Simulation summary

DFT (PBE) gives TaCu3Se3S [R3m] a density of 5.775 g/cm^3, a mean nearest-neighbour (NN) spacing of 2.381 angstrom, a length of lattice vector a of 7.974 angstrom, a c lattice constant of 10.03 angstrom, a mean interatomic distance between sulfur and its 4 nearest neighbouring atoms of 2.339 angstrom and a mean interatomic distance between selenium and its 4 nearest neighbouring atoms of 2.481 angstrom.
r2SCAN+rVV10 gives an atomically thin sheet of ZnPbO2 [P4mm] (layer number N = 1) (remark: doubtful) an electron affinity (EA) of 2.19 eV.
PET-OMat-S (machine-learned potential) predicts that a neutral Zn vacancy defect (VZn) (next to 3 S and 1 Te) in Zn4SSeTe2 [P3m1] (32-atom supercell, referenced to the pure elements) has an E_f of 2.18 eV.
RPBE gives SnGeN2(010) [Ima2] (3.9 Å thick film) (remark: doubtful: it includes the strain energy of another functional's geometry) a γ_surf of 0.84 J/m2.
PBEsol+D3(BJ) gives Li2Na2TeSe(11-20) [R3m] (9.4 Å thick film) a VBM depth below vacuum of 4.47 eV.
MACE-MPA-0 (machine-learned potential) predicts that a neutral Se-on-S antisite (SeS) in Y2SSe2 [P-6m2] (-1% biaxial strain in the (0001) plane of the ordered structure, 35-atom supercell, referenced to the pure elements) has an E_f of 0.93 eV.
DFT (PBE) predicts that the (110) surface of zinc-blende CdTe [F-43m] (18.4 Å film) has a calculated smallest valence-to-conduction band gap at the same k-point of 1.175 eV. As measured, bulk CdTe (zincblende, F-43m) has a band gap of 1.43 eV (298 K).
rev-vdW-DF2 gives an atomically thin sheet of CdI2-type GeI2 (2-layer slab) a VBM depth below vacuum of 6.06 eV.
DFT (PBEsol) gives a neutral Si vacancy defect (VSi) in Si2CO6 [C2] (36-atom supercell) a net μ_spin per cell of 4 μB and a largest atomic spin magnetic moment of 0.573 μB.
DFT (PBE) predicts that Li8Se3SO16 [P1] (remark: doubtful: it includes the strain energy of another functional's geometry) has a ΔH_mix relative to Li2SO4 (P21/c) and Li2SeO4 (P21/c) of 2.083 meV/atom.
HSE06 hybrid DFT predicts that B1 BaS(110) (6.7 Å thick film) has a calculated E_gap of 2.02 eV. Measurements on bulk BaS (Fm-3m) find a band gap of 3.78 eV.
DFT (PBEsol) gives Li4SiGeO6(010) [Cm] (9.5 Å thick film) a mean nearest-neighbour (NN) spacing of 1.745 angstrom, a film thickness measured between the outermost atomic centers of 7.847 angstrom and a shortest interatomic distance of 1.601 angstrom.
DFT (PBEsol) predicts that TaHf(11-20) [R-3m] (7.6 Å thick film) has a mean nearest-neighbour (NN) spacing of 2.867 angstrom, a film thickness measured between the outermost atomic centers of 6.115 angstrom and a shortest interatomic distance of 2.729 angstrom.
DFT (PBEsol) gives the (0001) surface of Li2MnO2 [P-3m1] (15.7 Å film) a mean nearest-neighbour (NN) spacing of 1.994 angstrom, a film thickness measured between the outermost atomic centers of 14.28 angstrom and a shortest interatomic distance of 1.933 angstrom.
PW91 predicts that the (001) surface of rock-salt ZnO [Fm-3m] (14.9 Å film) (remark: doubtful: it includes the strain energy of another functional's geometry) has a γ_surf of 0.53 J/m2.
DFT (PBEsol) gives AlGa(100) [C2/m] (14.2 Å thick film) a work function of 4.16 eV.
MACE-MPA-0 (machine-learned potential) gives a Ga substitutional on Ge (GaGe) (site 2 of 4) in Si2GeN4 [P1] (1 of 4 replaced) a substitutional energy of 0.32 eV.
DFT (PBE) gives PdHfSi(010) [Pnma] (5.8 Å thick film) a mean nearest-neighbour (NN) spacing of 2.548 angstrom, a film thickness measured between the outermost atomic centers of 4.083 angstrom and a shortest interatomic distance of 2.386 angstrom.
vdW-DF-C09 gives TaAlLi4O6(010) [Amm2] (10.3 Å thick film) an electron affinity (EA) of 1.99 eV.
HSE06@PBE predicts that the (001) surface of MgO [Fm-3m] (10.5 Å film) has a calculated E_gap of 5.21 eV. In experiments on bulk MgO (rocksalt, Fm-3m), the band gap is 7.77 eV (300 K).
MACE-MPA-0 (machine-learned potential) predicts that Sc2ZnO4 [Fd-3m] has a bulk modulus K of 158 GPa.
DFT (PBE) gives IrRu(110) [P4/mmm] (3.8 Å thick film) a work function of 5.28 eV.
HSE06@PBE gives layered hexagonal AlN [P63/mmc] a calculated smallest valence-to-conduction band gap at the same k-point of 4.698 eV. Experiment gives AlN (F-43m) a smallest direct gap of 5.93 eV (film, spectroscopic ellipsometry).
MACE-MPA-0 (machine-learned potential) predicts that Hg6ZnSeTe6 [R3m] has a single-crystal elastic constant C44 of 12.65 GPa.